DFT results

formula & symmetry & system & lab value & theory & remark & result \\
\hline
6R-TaSe2 & - & La_Ta defect (site 1 of 2), 1 out of 8 & - & HSE06 & doubtful: the cells may differ in a second way, such as a distortion that only some of them made, so their differences needn't come from the stated change & mean density of states in a window of roughly ±0.4 eV centred on EF 0.348 states/eV per atom \\
In3GaTe2Se2 & Pm & - & - & r2SCAN+D3(BJ) & - & hole eff. mass (directional harmonic avg.) 0.217 m₀ \\
Hf5Zr2N2 & C2/m & B substituting for N, 1 in 8 & - & r2SCAN+D3(BJ) & doubtful: it includes the strain energy of another functional's geometry & energy of substitution 3.2 eV \\
HfTe5 & Cm, No. 8 & - & HfTe5 (Cmcm): volume = 32.95 Å³/atom (diffraction) & r2SCAN+D3(BJ) & - & volume 32 Å^3/atom \\